DFT results

| crystal | symmetry | case | method | remark | result | measured |
|---|---|---|---|---|---|---|
| In2Al2N3P | Cm | - | PET-OMat-S+D3(BJ) (machine-learned potential) | - | volume 15.1 Å³/atom | - |
| infinite-layer CaFeO2 | P4/mmm | - | DFT (PBEsol) | - | net magnetic moment 0.70 μB/atom | - |
| lithium zinc phosphide | Cmc21 | - | r2SCAN meta-GGA | - | highest zone-centre vibration of the computed cell 363.8 cm⁻¹ | - |
| aurous sulfide | Pn-3m | ε_[111] = -0.8%, uniaxial | CHGNet 0.3.0 (machine-learned potential) | - | volume 26.0 Å³/atom | unstrained Au2S (Pn-3m): volume 21.09 Å³/atom (diffraction) |
| PtAu | P-3m1 | - | r2SCAN meta-GGA | - | phonon-limited resistivity at 300 K 12.0 μΩ cm | Au0.5Pt0.5 (alloy): resistivity 43.5 μΩ cm (quenched single-phase solid solution, approximate maximum near 50% Au) |
| Ca3PbF8 | Pm-3m | - | optPBE-vdW | - | mean electron effective mass 1.13 m_e | - |
| Ge2SO3 | Cm | - | r²SCAN+rVV10 | - | formation energy -1.24 eV/atom | - |
| L12 Pt3Ag | Pm-3m | - | MN12-L | doubtful | density of states within about 0.2 eV of the Fermi level 0.863 states/eV per atom | - |
| La3Y3Zn3AlGa2 | Imm2 | - | HSE06 hybrid DFT | - | volume 25.2 Å³/atom | - |
| Pt2B | Pnnm | - | r2SCAN meta-GGA | - | density 16.96 g/cm³; mean distance to the nearest neighbour 2.155 Å; lattice constant a 4.242 Å; lattice constant b 5.639 Å; lattice constant c 3.283 Å; mean distance from the Pt site to its 3 nearest neighbours 2.163 Å | - |
| Zr3ScV4Ge4 | I4mm | - | r2SCAN meta-GGA | without LO-TO splitting | highest zone-center phonon frequency 303 cm-1 | - |
| Ta2Se | P4/nmm | ε_[110] = -1.6%, uniaxial | rVV10 | - | volume 19.6 Å³/atom | unstrained Ta2Se (P4/nmm): volume 18.67 Å³/atom (diffraction) |
| Sc3Pb | Pm-3m | - | revTPSS | - | density of states within about 0.2 eV of the Fermi level 2.175 states/eV per atom; mean Fermi velocity 1.735 10⁵ m/s | - |
| TiAuCl6 | P-1 | in the ZrAuCl6 lattice | r²SCAN+D3(BJ) | - | net magnetic moment 0.12 μB/atom | - |
| ordered Pd4Te0.5S0.5 | P-4 | -2.4% equibiaxial strain in (001) | HSE12s | - | theoretical band gap 0.00 eV | - |
| HfTa3C4 | Cmmm | - | PET-OMat-S (machine-learned potential) | without LO-TO splitting | highest zone-center phonon frequency 704 cm-1 | - |
| CSi2Ge3 | Imm2 | - | r2SCAN meta-GGA | - | formation energy 0.30 eV/atom | - |
| AlBr2I | P-1 | at 2 GPa | DFT-LDA | without LO-TO splitting | highest zone-center phonon frequency 432 cm-1 | - |
| Ga4Al3NP6 | R3m | - | r²SCAN+rVV10 | - | volume 18.8 Å³/atom | - |
| chalcopyrite ZGP | I-42d | -1.5% biaxial strain in (001), no Poisson relaxation | DD-RSH-CAM | - | theoretical smallest direct gap 2.051 eV | unstrained ZnGeP2 (chalcopyrite, I-42d): smallest direct gap 2.37 eV (298 K) |
| Ag4TiTeS3 | Cm | - | r2SCAN meta-GGA | - | formation energy -0.52 eV/atom | - |
| Ba2Cu3P | Pmm2 | - | r2SCAN meta-GGA | - | formation energy -0.38 eV/atom | - |
| Ta2WB6 | R-3m | - | N12 | doubtful: the cell and its end members may not have kept one structure | energy of mixing from TaB2 and WB2 in the P6/mmm structure 6.992 meV/atom | - |
| VNiGa2 | P4/mmm | - | HSE06 hybrid DFT | - | elastic Debye temperature 432.4 K | - |